compound  symmetry  case  theory  remark  result  observed
orthorhombic MnCu3Al2  Cmmm  P = 8 GPa  DFT (r2SCAN)  -  average DOS within approximately ±0.2 eV of the Fermi level 0.442 states/eV per atom; electron spin polarization in an energy window around E_F -41.31 %; largest atomic spin magnetic moment 3.205 μB  -
orthorhombic Al6PSb5  Pmmm  P = 6 GPa  BEEF-vdW  -  average DOS within approximately ±0.4 eV of the Fermi level 0.463 states/eV per atom  -
14H-SiC  -  -  GFN1-xTB (tight binding)  -  electron effective mass m* 0.64 mₑ  SiC (alpha, wurtzite, P63mc): electron mass 0.6 m_e (300 K)
trigonal InYAl2N4  P3m1  +3% equibiaxial strain in (0001), other strain components zero  WC  -  computed min. direct gap 1.155 eV  -
tetragonal Zr2TiCu3  P4/mmm  -  DFT (PBEsol)  -  frequency of the lowest Γ-point optical mode (negative values denote imaginary frequencies) 83.21 1/cm  -
TaNbAs2  Cm  -  DFT (PBEsol)  -  E_form -0.42 eV/atom  -
tetragonal ScFe2Ga4  I4/mmm  P = 6 GPa  DFT (r2SCAN)  -  computed band gap 0.00 eV  -
Li2PtCl6  Fm-3m  -  SevenNet-0+D3(BJ) (machine-learned potential)  -  E_form -1.05 eV/atom  -
tetragonal PbAl2SnO6  P4/mmm  -  rSCAN  -  average DOS within approximately ±0.2 eV of the Fermi level 0.193 states/eV per atom  -
Y2MnAl4Ge2  I4/mmm  -  SevenNet-0 (machine-learned potential)  -  atomic volume 19.1 A^3/atom  -
FeRhPt  I4mm  -  MS-B86bl  not the ground state  total magnetic moment per atom 1.15 Bohr magnetons per atom  -
monoclinic MoTlOCl4  C2  +2% [001] uniaxial strain  hybrid DFT (HSE06)  -  computed band gap 1.67 eV  -
3R-CuScO2  -  -  SevenNet-l3i5 (machine-learned potential)  -  atomic volume 13.0 A^3/atom  volume 12.75 Å³/atom (diffraction)
triclinic C2H6N10O2  P-1  P = 1.5 GPa  rVV10  -  atomic volume 8.3 A^3/atom  C2H6N10O2 (P-1) at ambient pressure: volume 8.77 Å³/atom (298 K, diffraction)
trigonal RbFeO6I  P312  -  revPBE0  -  largest atomic spin magnetic moment 1.957 μB  -
cubic W3Ga  Pm-3n  -  DFT (PBEsol)  -  atomic volume 15.2 A^3/atom  -
hexagonal Al4SiC4  -  -  DFT (PBEsol)  -  computed band gap 1.02 eV  band gap 2.4 eV (hexagonal, single crystal, UV-Vis-NIR transmittance)
tetragonal Sc3O4Br  P4/mmm  -  WC  doubtful  reciprocal of the direction-averaged inverse hole effective mass 0.949 mₑ  -
monoclinic VW2  P21/m  -  PET-OMat-S (machine-learned potential)  -  isotropic shear modulus μ (Hill approximation) 94.68 GPa; VRH Young's modulus 252.7 GPa; Poisson's ratio ν_H in the Hill approximation 0.335; longitudinal acoustic velocity (polycrystalline average) 5.014 km s⁻¹; S-wave velocity of the polycrystalline material 2.500 km s⁻¹; Debye temperature (elastic) 336.4 K  -
alpha-KrF2  I4/mmm  -  rVV10  without LO-TO splitting  highest-frequency Γ mode without LO–TO splitting 471 1/cm  -
monoclinic C12H12S4  C2/m  P = 4.5 GPa  HSE06+D3  -  atomic volume 9.3 A^3/atom  -
monoclinic C7H5IO2  P21  P = 1.5 GPa  DD-r2SCANH  -  computed min. direct gap 3.723 eV  -
TlLaIn2Cl6  R3  -  AM05  -  atomic volume 36.3 A^3/atom  -
tetragonal Sc2TiPd  P4/mmm  -  MS2  -  average DOS within approximately ±0.2 eV of the Fermi level 1.188 states/eV per atom; mean Fermi velocity ⟨v_F⟩ 2.536 10⁵ m/s  -
orthorhombic CTe2  Cmce  P = 1.5 GPa  r2SCAN+D3(BJ)  without LO-TO splitting  highest-frequency Γ mode without LO–TO splitting 1089 1/cm  -
tetragonal Ba2FePbO6  P4/mmm  -  DFT (PBEsol)  -  cell length a 4.135 Å; lattice parameter c 8.126 Å; crystal density 7.572 g/cm^3; ⟨d_NN⟩ 2.133 Å  -
tetragonal ordered Mn3Al0.5Ga0.5  P-4m2  lattice parameters set to V6AlGa values  DFT (PBEsol)  doubtful  total magnetic moment per atom 0.49 Bohr magnetons per atom  -
tetragonal Ba2CuSi2O7  P-421m  -  r2SCAN+rVV10  -  atomic volume 15.1 A^3/atom  volume 15.19 Å³/atom (diffraction)
tetragonal Mg2Ti2Ir2InAl  P-4m2  biaxially strained by +0.5% in the (001) plane  DFT (r2SCAN)  doubtful  electron effective mass m* 2.19 mₑ  -
tetragonal Fe3Al  I4/mmm  FM  LDA (VWN)  -  average DOS within approximately ±0.2 eV of the Fermi level 1.099 states/eV per atom; electron spin polarization in an energy window around E_F -16.39 %; largest atomic spin magnetic moment 2.265 μB  Fe3Al (phase not stated): ordered moment 2.18 μB (for Fe, 0 K, site D)
rhombohedral Hf3Zr2C4N  R3m  -  MACE-MPA-0 (machine-learned potential)  -  E_form -1.16 eV/atom  -
PbZn2S3  P3m1  -  DD-PBE0  -  computed min. direct gap 2.157 eV  -